DFT results

[PBEsol] cuprite (red copper oxide), +2.4% biaxial strain in (110), no Poisson relaxation: hole mass (harmonic mean over directions) = 0.412 m_e, mean in-plane stress, positive in tension = 5.679 GPa [experiment: unstrained Cu2O (Pn-3m): hole mass = 0.7 m_e]
[PBEsol] PtCo3Si4 in R3, #146: volume = 11 Å³ per atom
[LDA] NaCl-type scandium monophosphide: volume = 18 Å³ per atom [experiment: volume = 18.74 Å³/atom (diffraction)]
[HSE06] HfSn3O8 in C222, #21, at the lattice parameters of HfTi3O8: calculated smallest direct gap = 5.604 eV
[PBE] TaMoB4 in P-6m2: volume = 10 Å³ per atom
[rSCAN] δ-titanium(II) hydride: density of states within about 0.2 eV of the Fermi level = 0.553 states/eV per atom, mean Fermi velocity = 1.977 10⁵ m/s
[LDA] MoReTe4 in P-6m2, #187: volume = 24 Å³ per atom
[PBEsol] TiVO4 in Pc, #7, under uniaxial strain of -1.5% in the [010] direction: lattice constant a = 5.452 Å, lattice constant b = 4.492 Å, lattice constant c = 5.435 Å, density = 4.500 g/cm³, mean distance to the nearest neighbour = 1.851 Å, shortest distance from Ti to its first shell of neighbours = 1.852 Å
[PW91] KScPb2O6 in Amm2 (remark: doubtful): density of states within about 0.2 eV of the Fermi level = 0.073 states/eV per atom
[MS2] Ti2W3CN4 in P3m1, #156: density of states within about 0.2 eV of the Fermi level = 0.395 states/eV per atom
[r2SCAN] thortveitite-type magnesium diarsenate: volume = 12 Å³ per atom [experiment: volume = 11.77 Å³/atom (diffraction)]
[PBEsol] HfMo2CN2 in P3m1, #156: energy of formation = -0.7 eV per atom